| Formula | Space group | System | experimental value | Functional | Remark | Result |
|---|---|---|---|---|---|---|
| orthorhombic MnRe5Cd2Ge4 (manganese rhenium cadmium germanide) | Cmmm | - | - | optB86b-vdW | not the ground state | D(E) averaged from about 0.4 eV below to about 0.4 eV above E_F 0.650 states/eV per atom; spin polarization near the Fermi level -11.49 %; highest spin moment of any atom 2.990 μB |
| tetragonal Ta-Pd-Zn compound Ta2Pd9Zn | P4/mmm | neutral Zn-on-Pd antisite defect (site 2 of 4), pure-element reservoirs, 24-atom supercell | - | r²SCAN+SOC | doubtful: it includes the strain energy of another functional's geometry | defect formation energy 1.3 eV |
| tetragonal Hf5TiC6 (hafnium titanium carbide) | P4/mmm | - | - | r²SCAN+SOC | - | D(E) averaged from about 0.4 eV below to about 0.4 eV above E_F 0.126 states/eV per atom |
| La5Ag2Sn | I4/mcm | - | - | r2SCAN | - | D(E) averaged from about 0.4 eV below to about 0.4 eV above E_F 1.193 states/eV per atom |
| monoclinic In4TeSe2S | Pm | In-site Sn (site 4 of 8), site fraction 1/16 | - | HSE06+D3(BJ) | - | substitution energy 1.5 eV |
| tetragonal Mg-In-Al compound MgInAl(1 0 0) surface | P4/nmm | 7.7-Å-thick slab | - | LDA | doubtful | D(E) averaged from about 0.2 eV below to about 0.2 eV above E_F 0.516 states/eV per atom |
| Hf2TeS3Cl4 | Cm | - | - | r²SCAN+D3(BJ) | - | lowest photon energy hν with α ≥ 10 μm⁻¹ 3.325 eV; R at 589 nm 20.87 %; n(589 nm) 2.636; extinction coefficient at 589 nm 0.324; n(193 nm) 1.863; extinction coefficient at 193 nm 1.099 |
| orthorhombic Ag-Al compound AgAl3(1 0 0) surface | Pmmn | 5.8-Å-thick slab | - | vdW-DF-cx | doubtful | vacuum work function 4.0 eV |
| tetragonal Ge3C2 | I-4m2 | neutral Ge vacancy defect (site 4 of 4), 50-atom host supercell, Ge-rich regime | - | LDA | doubtful: it includes the strain energy of another functional's geometry | defect formation energy -4.0 eV |
| CsCo2S2 | I4/mmm | (101) surface, 10.7 Å film | - | BLYP | - | net magnetic moment μ 0.6 μB per atom |
| orthorhombic barium zinc oxide(1 1 0) surface | Pna2_1 | 9.6-Å-thick slab | - | PBEsol | - | surface energy γ 0.7 J/m² |
| monoclinic Bi2In2Te5S | Pm | - | - | HSE06+D3(BJ) | - | volume per atom 29 Å³/atom |
| Sc5Ga2Si | Fmmm | Nb substituting for Sc (11-fold site), 1 in 20 | - | r2SCAN | - | a-axis length 10.14 Å; unit-cell parameter b 10.10 Å; unit cell dimension c 12.50 Å; doped-site bond distance d_avg, averaged over the 11 nearest neighbours 3.037 Å; lattice volume change on a per-atom basis -1.307 % |
| BaSr3S4 | P4/mmm | (110) surface, 6.1 Å film | - | r2SCAN | - | EA 1.5 eV |
| chalcopyrite silver thioaluminate | - | Ag-site W, site fraction 1/8 | undoped AgAlS2 (I-42d): band gap = 3.13 eV (single crystal, room-temperature gap) | HISS | doubtful | theoretical maximum gap around the Fermi energy 0.947 eV |
| cubic Ta-W-Ru compound Ta2WRu | Fm-3m | neutral Ru-on-W antisite defect, 32 atoms/cell | - | optB88-vdW | - | D(E) averaged from about 0.4 eV below to about 0.4 eV above E_F 0.543 states/eV per atom |